Calculated properties

| crystal | symmetry | system | functional | remark | result | experiment |
|---|---|---|---|---|---|---|
| Ni-Al compound NiAl7 | P-6m2, No. 187 | - | rSCAN | - | electronic density of states near the Fermi level (within about 0.2 eV) 0.360 states/eV per atom | - |
| half-Heusler IrMnSb | F-43m | -2.4% uniaxial strain along [001] | TPSS | - | magnetic moment per atom 1.02 μ_B/atom | unstrained IrMnSb (C1_b half-Heusler, F-43m): saturation moment per atom = 1.27 μB |
| Nb-W compound NbW | Pm-3m, No. 221 | - | DFT-PBE | - | crystallographic density D_x 13.54 g/cc; mean nearest-neighbor separation 2.804 Å | - |
| Sr2Pb2As3Cl3 | Cm, No. 8 | - | MACE-MPA-0 (machine-learned potential) | - | lowest Γ-point phonon frequency excluding acoustic modes (imaginary reported as negative) 25.57 1/cm | - |
| scandium indium gallium nitride (Sc2In2GaN5) | Imm2, No. 44 | - | DFT-PBEsol | - | cell volume per atom 11.5 Å3/atom | - |
| C14 NbMn2 | - | - | DFT-PBE | - | magnetic moment per atom 0.23 μ_B/atom | - |
| TiTaMoCo9 | P4mm | - | EAM (force field) | without LO-TO splitting | ω_max(Γ) 321 1/cm | - |
| NaMgHCl2 | P2/m, No. 10 | - | DFT-PBEsol | - | calculated lowest direct band-gap energy E_dir 4.359 eV | - |
| BiBr | C2/m | - | PBEsol+D3(BJ) | - | calculated bandgap 0.51 eV | - |
| B11 TiCu | - | uniaxial strain ε = -1.5% along [110] | EAM (force field) | - | strain-induced change in total energy 1.061 meV atom⁻¹; uniaxial tensile stress (negative in compression) -1.545 GPa | - |
| Ni2Ti2N3F3 | R3 | -1% biaxial strain in the (0001) plane | DFT-PBE | - | largest local spin magnetic moment μ_spin 1.363 μ_B; strain-induced change in total energy 2.504 meV atom⁻¹; direction-averaged in-plane stress σ_ip (positive for tension) -3.234 GPa | - |
| zirconium selenide (ZrSe2) | P4_2/nmc, No. 137 | - | r2SCAN+D3(BJ) | - | formation enthalpy -1.30 eV/atom | - |
| Cd | R-3m, No. 166 | - | DFT-r2SCAN | - | electronic density of states near the Fermi level (within about 0.2 eV) 0.330 states/eV per atom; energy relative to hcp 24.19 meV atom⁻¹ | - |
| stannite Cu2CdSnS4 | - | - | DFT-PBE | - | calculated bandgap 0.00 eV | band gap = 1.38 eV |
| Bi3SbS6 | - | sheet | DFT-HSE06 | - | calculated bandgap 1.43 eV | - |
| YScSi2O7 | C2/m | C2 order with 67% unlike pairs | DFT-PBE | - | calculated bandgap 4.56 eV | - |